Computed values

M-yttrium orthotantalate in C2/c, La_Ta center, substituted fraction x = 1/8
functional: HSE06 hybrid DFT
computed maximum bandgap in the neighbourhood of the Fermi energy: 3.252 eV
computed E_LUMO − E_HOMO: 2.149 eV
total magnetic moment per cell: 2 μ_B
largest local magnetic moment (spin contribution): 0.633 μ_B
expt.: undoped YTaO4 (C2/c): band gap = 5.0 eV (transmittance)

BeCd2Zn5Te8 in R3m, neutral Va_Te center (site 6 of 8), simulation box of 48 atoms
functional: DFT (PBEsol)
computed maximum bandgap in the neighbourhood of the Fermi energy: 0.707 eV
computed E_LUMO − E_HOMO: 0.707 eV

sodium tellurate(IV) in P2_1/c, P_O center (site 3 of 3), substituted fraction x = 1/24
functional: HSE06 hybrid DFT
computed maximum bandgap in the neighbourhood of the Fermi energy: 2.165 eV
computed E_LUMO − E_HOMO: 1.652 eV
total magnetic moment per cell: 1 μ_B
largest local magnetic moment (spin contribution): 0.484 μ_B

Mg3Cd5S6Se2 in Cm
functional: HSE06 hybrid DFT
computed maximum bandgap in the neighbourhood of the Fermi energy: 2.457 eV
computed E_LUMO − E_HOMO: 2.457 eV

Ba2P7I in P21/m, neutral Ba vacancy (next to 1 I and 10 P), 40-atom cell
functional: MN15
remark: doubtful: a hybrid seldom loses a moment, so this one has probably kept a false state from its start
computed maximum bandgap in the neighbourhood of the Fermi energy: 2.193 eV
total magnetic moment per cell: 0.000 μ_B
largest local magnetic moment (spin contribution): 0.000 μ_B

InGa5P4As2 in C222, Zn_Ga center (site 1 of 3), substituted fraction x = 1/10
functional: HSE06 hybrid DFT
computed maximum bandgap in the neighbourhood of the Fermi energy: 1.586 eV
computed E_LUMO − E_HOMO: 0.000 eV

Rb2PuO2Cl4 in C2/m, N substituting for O, 12.5% N
functional: r2SCAN0
remark: doubtful
computed maximum bandgap in the neighbourhood of the Fermi energy: 3.214 eV
computed E_LUMO − E_HOMO: 3.214 eV

K2H2MnOF5 in P21/m, neutral F vacancy (next to 1 H and 1 Mn), 44-atom cell
functional: HSE06 hybrid DFT
remark: not the ground state; doubtful: the result may owe much to the strain of another method's geometry
computed maximum bandgap in the neighbourhood of the Fermi energy: 1.414 eV
computed E_LUMO − E_HOMO: 0.539 eV